| compound | space group | theory | remark | result | experimental value |
|---|---|---|---|---|---|
| O | P4_12_12 | rVV10+SOC | - | magnetic moment per atom 1.00 Bohr magnetons per atom | - |
| Ba1 Cu1 Fe1 Lu1 O5 | P4mm | MACE-MPA-0 (machine-learned potential) | not the ground state | atomic volume 13.5 Å³/atom | volume = 12.58 Å³/atom (diffraction) |